Computed values

crystal	space group	system	theory	remark	result	observed
half-Heusler HfPtGe	-	+1% biaxial strain in the (110) plane	MACE-MPA-0 (machine-learned potential)	-	mean atomic volume 19.8 Å³/atom	-
Pd3Rh	Pm-3m	-	DFT (PBEsol)	-	calculated electronic band gap 0.00 eV	-
rhombohedral Al4C3	-	at 5 GPa	DFT (PBEsol)	-	CBM effective mass 0.34 m₀	-
cubic Li4Zn4PN3	P-43m, #215	-	PET-OMAD-S (machine-learned potential)	-	mean atomic volume 10.9 Å³/atom	-
trigonal ZrNbCN	P3m1, #156	-	DFT (PBEsol)	-	frequency of the lowest Γ-point optical mode (negative values denote imaginary frequencies) 189.6 1/cm; phonon resistivity ρ_ph perpendicular to c at T = 300 K 27.90 μΩ cm; ρ_c (phonon-limited, 300 K) 13.40 μΩ cm; total EPC strength λ 0.277; electronic MFP λ_e (T = 300 K) 12.28 nm	-
Y2C	R-3m	-2% biaxial strain in the (0001) plane	PET-MAD-S 1.6 (machine-learned potential)	-	elastic strain energy 9.366 meV/atom; average in-plane normal stress (+ tensile, − compressive) -3.422 GPa	-
Ge	-	-	DFT (r2SCAN)	-	mean atomic volume 22.9 Å³/atom	volume 22.64 Å³/atom (298 K, diffraction)
bcc Li	-	-	WC	-	product of resistivity and electron mean free path, averaged over directions 9.373 10⁻¹⁶ Ω m²	-
D022 TiAl3	-	-	DFT (PBE)	-	electronic DOS in a window of about ±0.2 eV centered on the Fermi energy 0.435 states/eV per atom; mean magnitude of the group velocity on the Fermi surface 4.646 10⁵ m/s	-
Mg2La	Fd-3m	-	DFT (PBEsol)	-	lattice parameter along the a axis 8.677 Å; mass per unit volume 3.814 g/cc; average nearest-neighbor distance ⟨d_NN⟩ 3.244 Å	a = 8.787 Å (Cu2Mg type), density 3.677 g/cm³
trigonal LaCd2Ge2	P-3m1, #164	-	DFT (r2SCAN)	-	mean atomic volume 25.0 Å³/atom	-
cubic Ni3OsAl4	Im-3m, #229	-	WC	-	calculated electronic band gap 0.00 eV	-
cubic KTaO3	-	-	DFT (PBEsol)	-	bulk modulus B 204 GPa	bulk modulus 230 GPa
rock-salt ZnSe	-	-	DFT (r2SCAN)	-	mean atomic volume 18.8 Å³/atom	ZnSe (F-43m): volume 22.55 Å³/atom (diffraction)
L10 PdCd	-	-	DFT-LDA	-	electronic DOS in a window of about ±0.2 eV centered on the Fermi energy 0.246 states/eV per atom; mean magnitude of the group velocity on the Fermi surface 11.04 10⁵ m/s	-
GaP	-	-	rSCAN	-	CBM effective mass 0.31 m₀	electron mass 0.35 m_e (298 K)
trigonal TiCu	P3m1, #156	-	DFT (PBEsol)	-	heat of formation 0.10 eV per atom	TiCu (P4/nmm): formation enthalpy -22.25 kJ/mol (calorimetry)
L12 Pd3Au	Pm-3m	-	EAM (force field)	-	ΔH_mix from the Fm-3m end members Pd and Au -29.40 meV/atom	-
body-centered cubic Rb	-	+0.8% biaxial strain in the (111) plane	MACE-MPA-0 (machine-learned potential)	-	mean atomic volume 88.9 Å³/atom	unstrained Rb (Im-3m): volume 88.23 Å³/atom (77 K, diffraction)
tetragonal TiTaGe2	P4/mmm, #123	-	MACE-MPA-0 (machine-learned potential)	-	stiffness matrix element C44 33.13 GPa; ν_VRH 0.317; longitudinal sound velocity v_l (polycrystalline) 5.140 km s⁻¹; S-wave velocity of the polycrystalline material 2.661 km s⁻¹; elastic Debye temperature θ_D 342.7 K	-
C40 NbSi2	P6422, #181	-	DFT (PBE)	-	heat of formation -0.56 eV per atom	formation enthalpy -138.2 kJ/mol
tetragonal IrCuAl2	P4/mmm, #123	-	DFT (r2SCAN)	doubtful	total EPC strength λ 0.410	-
chalcopyrite AgAlTe2	-	-	DFT (PBEsol)	-	mass per unit volume 5.414 g/cc; average nearest-neighbor distance ⟨d_NN⟩ 2.662 Å; lattice parameter along the a axis 6.284 Å; unit cell dimension c 12.12 Å; mean interatomic distance between aluminum and its 4 nearest neighbouring atoms 2.634 Å	a = 6.296, c = 11.83 Å (diffraction)
rock-salt YSe	-	+2% biaxial strain in the (001) plane, other dimensions held	PET-MAD-S 1.6 (machine-learned potential)	-	elastic strain energy 11.94 meV/atom; average in-plane normal stress (+ tensile, − compressive) 3.881 GPa	-
ε-TiH2	I4/mmm, #139	-	WC	-	electronic DOS in a window of about ±0.4 eV centered on the Fermi energy 0.390 states/eV per atom	-
cubic perovskite CsCdF3	Pm-3m, #221	+2% biaxial strain in the (001) plane	DFT (PBEsol)	-	frequency of the lowest Γ-point optical mode (negative values denote imaginary frequencies) 70.45 1/cm	-
tetragonal RuO2	P42/mnm, #136	-	GFN1-xTB (tight binding)	-	mean atomic volume 10.6 Å³/atom	volume 10.46 Å³/atom (diffraction)
trigonal Al3NP2	P3m1, #156	-1.6% biaxial strain in the (11-20) plane	DFT (r2SCAN)	-	calculated lowest direct band-gap energy E_dir 0.601 eV	-
AlCoCu2	P4mm	-	MACE-MPA-0 (machine-learned potential)	-	frequency of the lowest Γ-point optical mode (negative values denote imaginary frequencies) 160.1 1/cm	-
cubic MgCNi3	Pm-3m, #221	-3% biaxial strain in the (001) plane	DFT (PBEsol)	-	mass per unit volume 6.842 g/cc; average nearest-neighbor distance ⟨d_NN⟩ 2.000 Å; smallest first-neighbour distance of carbon 1.829 Å; d_max from C to its first coordination shell 1.925 Å; strain along the (001) plane normal 2.083 %	-
O3-NaScO2	R-3m, #166	+2% biaxial strain in the (0001) plane	DFT (PBE)	-	CBM effective mass 1.25 m₀	-
half-Heusler TiNiSn	-	-	DFT (PBE)	-	orientationally averaged effective hole mass (harmonic average) 0.946 m₀	-